First-principles data

When ThSn3 (Pm-3m) is measured, the volume is 26.31 Å³/atom (diffraction). Calculations on AuCu3-type ThSn3 with rSCAN yield an atomic volume of 26.6 Å3/atom. With PBEsol, we obtain for Ag5 Br1 Cl4 in C2/m, no. 12 (biaxially strained by +3% in the (001) plane) a distance from Br to its farthest first-shell neighbor of 2.854 Å and a lattice strain perpendicular to the (001) planes of -4.389 %. Calculations on a nanosheet of Mo1 S4 W1 (strained -0.75% along both in-plane axes) with PBE yield a strain energy of 1.953 meV per atom and an average in-plane stress (tensile positive) of -1.309 N/m. Calculations on Fe7Ni in Im-3m with RPBE yield a net spin moment of 2.33 μB/atom. With rVV10, we obtain for Cd1 Cl2 F2 K2 in I4/mmm, no. 139 a reciprocal of the direction-averaged inverse hole effective mass of 0.737 m0. Experiment gives Na2 O3 Te1 (P21/c) a volume of 14.67 Å³/atom (diffraction). With rVV10, we obtain for Na2 O3 Te1 in Pma2, no. 28 an atomic volume of 16.1 Å3/atom. Calculations on O4 Ti1 Zr1 in P2/c, no. 13 with PBEsol yield an atomic volume of 12.8 Å3/atom. With PBEsol, we obtain for C2 N2 Nb3 Ti1 in R3m, no. 160 (+3% uniaxial deformation along [11-20], cell otherwise fixed) a ⟨dNN⟩ of 2.171 Å, a smallest first-neighbour distance of nitrogen of 2.186 Å and a distance from N to its farthest first-shell neighbor of 2.281 Å. In experiments on unstrained HfO2 (P21/c), the volume is 11.53 Å³/atom (diffraction). With PET-OMat-S (machine-learned potential), we obtain for t-HfO2 (+1% [001] uniaxial strain) an atomic volume of 11.3 Å3/atom. In experiments on Bi1 Fe1 O3 (perovskite), the saturation moment per atom is 0.01 μB (in a saturating field, 5 K, weak ferromagnetism of canted antiferromagnet, epitaxial film, SQUID magnetometry). With revTPSS, we obtain for Bi1 Fe1 O3 in R3c, no. 161 (+1% (0001) biaxial strain, out-of-plane dimension fixed) (remark: not the ground state) a net spin moment of 0.74 μB/atom. Calculations on O2 Sn1 Zn1 in P4mm, no. 99 with PBEsol+D3 (remark: doubtful) yield a reciprocal of the direction-averaged inverse hole effective mass of 0.956 m0. With PET-OMat-S (machine-learned potential), we obtain for GaAlAsSb in P3m1 (+1.6% biaxial strain in the (0001) plane) (remark: without LO-TO splitting) a highest phonon wavenumber at q = 0 (without LO–TO splitting) of 297 1/cm. With PBE, we obtain for Al1 Ga1 N3 Y1 in Cm, no. 8 (+1.5% [001] uniaxial strain) a strain energy of 1.520 meV per atom and an applied uniaxial stress (σ > 0 for tension) of 2.662 GPa. Calculations on Ge3 Ni2 Pt4 in Amm2, no. 38 with LDA (remark: doubtful) yield an average DOS within approximately ±0.2 eV of the Fermi level of 0.312 states/eV per atom. Calculations on Au1 Sb2 in Fm-3m, no. 225 (fixed AuGa2 cell) with CHGNet 0.3.0 (machine-learned potential) yield a C11 of 237.3 GPa, a C12 of 190.5 GPa and a C44 of -0.40 GPa. With rev-vdW-DF2, we obtain for As1 Ga5 P2 Sb2 in Cm, no. 8 a computed electronic band gap of 0.26 eV. Calculations on O9 Te1 W2 in Imma, no. 74 (ordering with Imma symmetry, 67% of pairs unlike) with r2SCAN (remark: doubtful) yield a CBM effective mass of 0.59 m0. Experimentally, unstrained Cl6 K2 Sn1 (P4/mnc) has a volume of 27.61 Å³/atom (diffraction). Calculations on Cl6 K2 Sn1 in P2_1/c, no. 14 (biaxially strained by +1.6% in the (010) plane) with PET-OMat-S (machine-learned potential) yield an atomic volume of 31.7 Å3/atom. With LDA, we obtain for Hg1 S2 Se1 Zn2 in Cm, no. 8 a volumetric mass density of 6.155 g/cm^3, a ⟨dNN⟩ of 2.345 Å, a unit-cell parameter a of 12.97 Å, a cell parameter along the b axis of 3.906 Å, a lattice parameter c of 5.584 Å and a conventional unit cell angle β of 115.2 °. With r2SCAN, we obtain for Fe3 Sn1 in Fm-3m, no. 225 (remark: without LO-TO splitting) a highest phonon wavenumber at q = 0 (without LO–TO splitting) of 254 1/cm. With PET-MAD-S 1.6 (machine-learned potential), we obtain for Al1 Li2 Ru1 in F-43m, no. 216 a G_VRH of 38.42 GPa, a Young's modulus E in the Hill approximation of 100.5 GPa, a C11 of 111.2 GPa, a C12 of 75.64 GPa, a C44 of 63.97 GPa and a Poisson's ratio νH in the Hill approximation of 0.308. Calculations on a nanosheet of S1 Se1 Sn1 (strained +2% along both in-plane axes) with PBEsol (remark: without LO-TO splitting) yield a highest phonon wavenumber at q = 0 (without LO–TO splitting) of 313 1/cm. With LAK, we obtain for Co1 Fe1 La2 O6 in P-1, no. 2 a net spin moment of 0.50 μB/atom. Calculations on Si2 Ti1 Zr1 in P2_1/m, no. 11 (biaxially strained by +3% in the (100) plane) with PBEsol yield an atomic volume of 16.7 Å3/atom.